Calculated properties

| crystal | symmetry | case | observed | method | remark | result |
|---|---|---|---|---|---|---|
| ScPO4 | Cmcm | - | ScPO4 (I41/amd): optical gap = 7.5 eV (powder, exciton peak in VUV luminescence excitation spectrum) | DFT-HSE06 | - | calculated band gap 5.43 eV |
| CS2 (carbon disulfide) | Pbcn | at a pressure of 0.5 GPa | - | rVV10 | doubtful | mean electron mass 1.15 electron masses |